{"formula": "tetragonal AlHf4N4", "sg": "I4/m", "case": "at a pressure of 4 GPa", "xc": "r²SCAN", "average volume per atom [Å³ per atom]": 12.0}
{"formula": "ScCu4Cd", "sg": "F-43m", "case": "-2.4% biaxial strain in the (110) plane", "xc": "r2SCAN+SOC", "average volume per atom [Å³ per atom]": 13.8}
{"formula": "Zn4S2SeTe", "sg": "Amm2", "xc": "SevenNet-0+D3(BJ) (machine-learned potential)", "average volume per atom [Å³ per atom]": 22.4}
{"formula": "Ba2N2Cl", "sg": "C2/c", "xc": "HSE06", "average volume per atom [Å³ per atom]": 23.7}
{"formula": "K2PCl5", "sg": "I4mm", "xc": "mBEEF", "average volume per atom [Å³ per atom]": 28.8}
{"formula": "TiTaNi2Al4", "sg": "Pmm2", "case": "-3% uniaxial strain along [001]", "xc": "PBEsol", "average volume per atom [Å³ per atom]": 14.1}
{"formula": "trigonal HfPt3S8", "sg": "P-3m1", "case": "+3% (0001) biaxial strain", "xc": "optB88-vdW", "average volume per atom [Å³ per atom]": 20.4}
{"formula": "cubic TiNiCuAl", "sg": "F-43m", "case": "-0.5% (001) biaxial strain", "xc": "EAM (force field)", "average volume per atom [Å³ per atom]": 14.2}
{"formula": "tetragonal ordered Zr0.2Ti0.8C", "sg": "I4/m", "xc": "r²SCAN", "average volume per atom [Å³ per atom]": 10.8}
{"formula": "monoclinic PbC2Si5", "sg": "Cm", "xc": "PBEsol", "average volume per atom [Å³ per atom]": 15.8}
{"formula": "tetragonal Ca2InO3Cl", "sg": "P4/nmm", "xc": "r²SCAN", "average volume per atom [Å³ per atom]": 16.1}
{"formula": "tetragonal CaZnSi2N4", "sg": "I-4", "xc": "WC", "average volume per atom [Å³ per atom]": 11.3}
{"formula": "orthorhombic Nb2Mo2CN2", "sg": "Imm2", "xc": "PBEsol", "average volume per atom [Å³ per atom]": 11.3}
{"formula": "rhombohedral LiRhSe2", "sg": "R-3m", "xc": "PBEsol", "average volume per atom [Å³ per atom]": 17.9}
{"formula": "K2NiF4-type Ba2ZrO4", "observed": "volume 17.16 Å³/atom (diffraction)", "xc": "LDA", "average volume per atom [Å³ per atom]": 16.3}
{"formula": "orthorhombic Ag2CuSn", "sg": "Amm2", "xc": "PBEsol", "average volume per atom [Å³ per atom]": 17.5}
{"formula": "tetragonal ordered MgCd1.5Zn0.5Sc", "sg": "P-4m2", "xc": "PBEsol", "average volume per atom [Å³ per atom]": 19.6}
{"formula": "SrAgZn2In", "sg": "Imm2", "xc": "r2SCAN+SOC", "average volume per atom [Å³ per atom]": 22.7}
{"formula": "1T-NbTe2", "observed": "NbTe2 (C2/m): volume 26.20 Å³/atom (diffraction)", "xc": "HSE06+D3(BJ)", "average volume per atom [Å³ per atom]": 23.9}
{"formula": "calcium ferrite-type SrIn2O4", "case": "+2.4% [001] uniaxial strain", "observed": "unstrained SrIn2O4 (Pnma): volume 13.10 Å³/atom (diffraction)", "xc": "PET-MAD-S 1.6+D3(BJ) (machine-learned potential)", "average volume per atom [Å³ per atom]": 13.3}
{"formula": "tetragonal YZr2Pt2Rh", "sg": "I4mm", "xc": "PBEsol", "average volume per atom [Å³ per atom]": 18.8}
{"formula": "tetragonal AlB4N5", "sg": "I-4m2", "case": "-2% [110] uniaxial strain", "xc": "r²SCAN", "average volume per atom [Å³ per atom]": 6.6}
{"formula": "dolomite CaMgC2O6", "case": "+1.5% [0001] uniaxial strain", "observed": "unstrained CaMgC2O6 (R-3): volume 10.72 Å³/atom (diffraction)", "xc": "vdW-DF3-opt1", "average volume per atom [Å³ per atom]": 10.7}
{"formula": "rhombohedral HgIn2Se2", "sg": "R-3m", "xc": "LDA", "remark": "doubtful: it relaxed to a cell whose proportions differ from the given one's by over 8%", "average volume per atom [Å³ per atom]": 27.3}
{"formula": "hexagonal BN", "sg": "P-6m2", "observed": "BN (F-43m): volume 5.91 Å³/atom (diffraction)", "xc": "SCAN+rVV10", "average volume per atom [Å³ per atom]": 8.8}
{"formula": "NiSn2", "sg": "Fm-3m", "xc": "PBEsol", "average volume per atom [Å³ per atom]": 19.8}
{"formula": "ClBr", "sg": "P21/c", "xc": "LDA", "average volume per atom [Å³ per atom]": 26.4}
{"formula": "orthorhombic NbNi", "sg": "Pmma", "xc": "PET-OMat-S (machine-learned potential)", "average volume per atom [Å³ per atom]": 14.4}
{"formula": "monoclinic HfSe3", "sg": "P21/m", "case": "-1.5% (001) biaxial strain", "xc": "rVV10", "average volume per atom [Å³ per atom]": 23.9}
{"formula": "hexagonal CaTe", "sg": "P63/mmc", "observed": "CaTe (Fm-3m): volume 31.93 Å³/atom (diffraction)", "xc": "r²SCAN", "average volume per atom [Å³ per atom]": 32.8}
{"formula": "BiSbSeTe2", "sg": "P2/m", "xc": "LDA", "average volume per atom [Å³ per atom]": 30.4}
{"formula": "tetragonal Zr2RuIn", "sg": "P4/mmm", "xc": "HSE06", "average volume per atom [Å³ per atom]": 19.8}